formula, space group, system, method, volume [Å³/atom], experiment
monoclinic hafnium triselenide, "P2_1/m, No. 11", -, r2SCAN+D3, 23.6, -
triclinic Mn10Fe10B19 (manganese iron boride), "P1, No. 1", -, r2SCAN meta-GGA, 8.4, -
antiperovskite Na3HTe, -, -, HSE06 hybrid DFT, 21.1, -
hexagonal NdBeSi (neodymium beryllium silicide), "P6_3/mmc, No. 194", -, DFT (PBE), 19.2, -
tetragonal La2CrRhO6 (lanthanum chromium rhodium oxide), "I4/m, No. 87", -, DFT (PBE), 12.2, -
PbMgGe2O6, C2/c, -, r2SCAN+rVV10, 12.6, -
hexagonal Zr2BrCl3, "P-6m2, No. 187", -, HSEsol, 23.1, -
K2CuF4, P21/c, -, r2SCAN+rVV10, 15.6, K2CuF4 (I4/mmm): volume = 15.64 Å³/atom (diffraction)
orthorhombic LuOs2IrB2 (lutetium osmium iridium boride), "Cmmm, No. 65", spin polarization neglected, r2SCAN meta-GGA, 13.1, -
LiCaVO4, Ima2, -, r2SCAN meta-GGA, 12.1, -
rhombohedral BiTeF, "R-3m, No. 166", -, r2SCAN+rVV10, 26.5, -
K2ReI2Cl4, I4/mmm, -, r2SCAN+rVV10, 30.5, -
tetragonal TiVB4 (titanium vanadium boride), "I-4m2, No. 119", -, r2SCAN meta-GGA, 8.1, -
Rb4Au3I7, R3m, -, DFT (PBE), 70.9, -
FeTlAs, P4/nmm, -, r2SCAN+rVV10, 21.9, -
orthorhombic mercury(II) bromide, "Cmc2_1, No. 36", -, rev-vdW-DF2, 32.3, volume = 32.73 Å³/atom (diffraction)
cubic Tl2AgCuF6 (thallium silver copper fluoride), "Fm-3m, No. 225", -, r2SCAN meta-GGA, 15.2, -
triclinic Cs3TlTeS, "P-1, No. 2", -, DFT (PBE), 47.5, -
monoclinic Ca2ThHfO6 (calcium thorium hafnium oxide), "P2_1/c, No. 14", -, r2SCAN meta-GGA, 14.2, -
triclinic LuCuW2O8 (lutetium copper tungsten oxide), "P-1, No. 2", -, r2SCAN meta-GGA, 12.6, LuCuW2O8 (P2/c): volume = 12.02 Å³/atom (diffraction)
cubic CoIr3 intermetallic, "Pm-3m, No. 221", -, r2SCAN meta-GGA, 13.5, -
tetragonal BaHfN2 (barium hafnium nitride), "P4/nmm, No. 129", -, r2SCAN meta-GGA, 17.9, -
V2O3, Cmc21, -, r2SCAN+U, 16.1, V2O3 (R-3c): volume = 9.91 Å³/atom (diffraction)
hexagonal SrFe2Al9 intermetallic, "P6/mmm, No. 191", -, r2SCAN meta-GGA, 17.7, -
orthorhombic Cu2SnTe3 (copper tin telluride), "Imm2, No. 44", -, r2SCAN+rVV10, 28.2, -
triclinic InRe3Se4Br2, "P-1, No. 2", -, r2SCAN+rVV10, 25.1, -
Cr(OH)F2·H2O, Cmc21, -, r2SCAN+U+rVV10, 9.1, -
parkerite-type Ni3Bi2S2, -, -, r2SCAN meta-GGA, 18.4, volume = 18.28 Å³/atom (diffraction)
monoclinic Li3Mn5N4 (lithium manganese nitride), "Cm, No. 8", -, r2SCAN meta-GGA, 11.3, -
orthorhombic Li5TiN3 (lithium titanium nitride), "Imm2, No. 44", -, r2SCAN meta-GGA, 9.4, -
Sr2CrRuO6, R-3, -, HSE06 hybrid DFT, 11.7, -
NbVS4Cl4, C2, -, r2SCAN+rVV10, 20.9, -